First-principles data

Crystal, Space group, Case, Method, Remark, Result, experimental value
rutile VO2, P42/mnm, -, PBEsol, -, net magnetic moment μ 0.33 μB per atom, -
KAlSe2, I4/mcm, -, PBEsol, -, "minimum optical phonon frequency ω_min at the Γ point (imaginary modes negative) 79.45 cm⁻¹; mean high-frequency relative permittivity 5.107; mean κ_lat (T = 300 K) 2.684 W/(m K); κ_L (⊥ c, 300 K) 1.162 W/(m K); c-axis lattice thermal conductivity at 300 K 5.728 W/(m K); average κ_L at 300 K (isotopically pure) 2.738 W/(m K)", -
Zr2InZn, P4/mmm, -, PBEsol, -, average volume per atom 19.5 A^3/atom, -
ordered Mg0.25Zn0.75S0.5Te0.5, R3m, -, PET-OMAD-S+D3(BJ) (machine-learned potential), -, "minimum optical phonon frequency ω_min at the Γ point (imaginary modes negative) 23.76 cm⁻¹; mean κ_lat (T = 300 K) 3.064 W/(m K); κ_L (⊥ c, 300 K) 3.829 W/(m K); c-axis lattice thermal conductivity at 300 K 1.534 W/(m K); average κ_L at 300 K (isotopically pure) 3.131 W/(m K)", -
Ca3Ag2Al, Cmmm, -, LAK, -, DOS near E_F (about ±0.2 eV) 0.495 states/eV per atom, -
ordered SrSn2Te2.5S0.5, C2/m, -, r²SCAN, -, calculated smallest valence-to-conduction band gap at the same k-point 0.841 eV, -
CdAg, I41/amd, -, r²SCAN, -, electron-phonon resistivity at 300 K 4.4 uOhm cm, CdAg (Pm-3m): resistivity 6.6 μΩ cm (298 K)
MgGeO3 (magnesium metagermanate), C2/m, -, r²SCAN, doubtful, harmonic average of the effective mass of holes over crystal directions 2.939 m_e, -
CoNi7, Fm-3m, on the lattice of CoIr7, PBEsol, -, DOS near E_F (about ±0.2 eV) 2.039 states/eV per atom; spin polarisation near the Fermi level -83.90 %; maximum spin magnetic moment on a single atom 2.010 μB, -
MgCd2S2Te, P3m1, external pressure of 1.5 GPa, evGW@r²SCAN, -, calculated energy gap 1.39 eV, -
wurtzite CdO, P63mc, -1% uniaxial strain along [1-100], MACE-MPA-0 (machine-learned potential), without LO-TO splitting, highest-frequency Γ mode without LO–TO splitting 426 cm⁻¹, "unstrained CdO (rocksalt, Fm-3m): highest zone-centre phonon 262 cm⁻¹ (infrared measurements)"
ordered MgSi0.5Ge0.5Se3, R3, -, rMS-RPBEl, -, electron effective mass 0.10 m_e, -
Ag2Zr2Zn, I4/mmm, -, PET-MAD-S 1.6 (machine-learned potential), -, formation energy -0.12 eV atom⁻¹, -
ordered PbS0.5Se0.5, I-42d, -, TASK, doubtful, harmonic average of the effective mass of holes over crystal directions 0.691 m_e, -
BaBe2P2, P-3m1, -, PET-OMat-S (machine-learned potential), without LO-TO splitting, highest-frequency Γ mode without LO–TO splitting 500 cm⁻¹, -
Ag3AlGa2O6, C2/m, "ε_[001] = +1%, uniaxial", r²SCAN, -, minimum optical phonon frequency ω_min at the Γ point (imaginary modes negative) 83.63 cm⁻¹; mean high-frequency relative permittivity 5.486; directionally averaged long-wavelength refractive index 2.342, -